Benchmark for C5H10CuO6 (P21)

Volume
- calculated, r²SCAN+rVV10: 8.19 Å³/atom
- lab: 8.63 Å³/atom (294 K, diffraction)